At the DFT (r2SCAN) level, Be2Si2P3As (C2, monoclinic) shows a theoretical energy gap of 1.29 eV.
At the MACE-MPA-0 (machine-learned potential) level, InPtZrLi (F-43m, cubic) shows a longitudinal sound velocity v_l (polycrystalline) of 4.642 km/s, a v_t (polycrystal) of 2.497 km/s and a Debye characteristic temperature from elastic data of 320.1 K.
Experimentally, Nb2O5 (C2/c) has a volume of 11.91 Å³/atom (diffraction). According to SevenNet-0 (machine-learned potential), niobium pentoxide (Ama2, orthorhombic) has a mean atomic volume of 23.9 Å^3/atom.
At the DFT (PBEsol) level, Pt5Mn (Cmmm, orthorhombic) (remark: without LO-TO splitting) shows a highest phonon wavenumber at q = 0 (without LO–TO splitting) of 219 cm^-1.
According to DFT (r2SCAN), AlMgTlI2Br4 (C2, monoclinic) has a CBM effective mass of 0.73 mₑ.
According to AM05, BaMgPd2Zn2 (P-3m1) has a mean atomic volume of 21.0 Å^3/atom.
According to rigid-ion Morse (force field), Co2MgSr3O6 (C2, monoclinic) (remark: not the ground state) has a mean atomic volume of 15.7 Å^3/atom.
At the PET-MAD-S 1.6 (machine-learned potential) level, Al2Ga2InP5 (I-4m2, tetragonal) shows a mean atomic volume of 21.4 Å^3/atom.
According to DFT (LDA), SrCa (R-3m) has a formation energy of 0.02 eV per atom.
According to PET-OMat-S (machine-learned potential), CdSnGe2As4 (I-4) (remark: doubtful: it relaxed to a cell whose proportions differ from the given one's by over 8%) has an ω_max(Γ) of the simulation cell of 215.5 cm^-1 and a ΔE_mix vs. I-42d CdGeAs2 and I-42d SnGeAs2 of 8.907 meV/atom.
According to DFT (PBEsol), AlCs2Br5 (P4/mmm, tetragonal) has a one-third of the trace of the high-frequency dielectric tensor of 3.045, an orientationally averaged refractive index in the long-wavelength limit of 1.745 and a double refraction (n_e − n_o) of 0.083.
According to SOGGA, dititanium nitride (R-3m, rhombohedral) has a bulk resistivity × MFP, basal plane of 10.11 10⁻¹⁶ Ω m² and a c-axis resistivity–mean free path product of 7.324 10⁻¹⁶ Ω m².
At the DFT (PBEsol) level, tungsten diarsenide (C2/m, monoclinic) (uniaxial [010] strain of +3%) (remark: without LO-TO splitting) shows a highest phonon wavenumber at q = 0 (without LO–TO splitting) of 291 cm^-1.
According to optB86b-vdW, Li2Au2YCa (Cm, monoclinic) has a mean atomic volume of 20.9 Å^3/atom.
At the rev-vdW-DF2 level, orthorhombic silicon disulfide (Ibam, orthorhombic) (uniaxial [100] strain of -0.5%) shows an E_strain of 0.023 meV/atom and a uniaxial tensile stress (negative in compression) of -0.025 GPa.
At the PET-OMat-S (machine-learned potential) level, Bi2HgAgAs2 (Pm, monoclinic) shows a mean atomic volume of 27.0 Å^3/atom.